First-principles data

## Ba2GeSn (No. 38), (010) surface, 10.3 Å slab
r²SCAN results
work function φ: 2.78 eV

## AlGeY (No. 139), zinc-on-aluminum substitution (Zn_Al), 1 in every 10 substituted
r2SCAN+rVV10 results
electronic density of states near the Fermi level (within about 0.4 eV): 0.370 states/eV per atom

## Co4NiV (No. 12)
PBEsol+DMFT results
maximum PM-phase persistent d-shell moment: 0.676 μB
maximum equal-time d-shell moment: 1.895 μB
m*/m_band: 1.954

## La2PdZn4Ga3 (P-4m2), neutral Ga-on-La antisite, 30-atom cell, from the pure elements
GGA-PBEsol results
defect formation enthalpy ΔH_f: 3.23 eV

## AlInSe2 (No. 140), (100) surface, 8.1 Å slab
SG4 results
E_surf: 0.12 J/m2

## Al3InP4 (No. 160), neutral phosphorus vacancy (V_P) (site 2 of 4), 32-atom supercell
HISS results
theoretical E_gap (HOMO-LUMO): 0.000 eV

## Ge3Ti4V (No. 140), (101) surface, 8.8 Å slab
GGA-PBEsol results
theoretical E_g: 0.00 eV

## NaMg2AlSe2S2 (Fmm2)
GGA-PBEsol results
mean atomic volume: 24.1 A^3/atom

## O3V2 (No. 148)
HSE results
remark: doubtful
theoretical E_g: 0.28 eV
experiment: O3V2 (C2/c): band gap = 0.6 eV (at an unstated temperature)

## Ir4Ni5 (No. 139), (110) surface, 11.0 Å slab
GGA-PBEsol results
work function φ: 5.31 eV

## BBe2F2H4NO3 (No. 146), silicon-on-boron substitution (Si_B), 1 in every 4 substituted
r2SCAN-L results
remark: doubtful: it includes the strain energy of another functional's geometry
ΔE_sub: 2.06 eV

## Fe4Al3Si (P4/mmm)
optB86b-vdW results
electronic density of states near the Fermi level (within about 0.4 eV): 1.111 states/eV per atom
maximum local spin moment: 0.002 μB